Calculated properties

crystal & space group & case & theory & calculated E_gap [eV] & experiment \\
\hline
(101) tetragonal ordered LaGa₀.₈Al₀.₂ surface & P4/mmm, no. 123 & 7.3 Å thin film & r2SCAN+SOC & 0.00 & - \\
trigonal Ta₂SrO₆ & P3̄1m, no. 162 & - & LDA & 4.39 & Ta2SrO6 (Pnma): band gap 4.4 eV (powder, diffuse-reflection absorption spectroscopy) \\
(010) orthorhombic NiNbTi surface & Ima2, no. 46 & 12.1 Å thin film & HSE06 & 0.00 & - \\
Ta4CoSi & P4/mcc & (101) surface, 3.9 Å film & HSE06 & 0.00 & - \\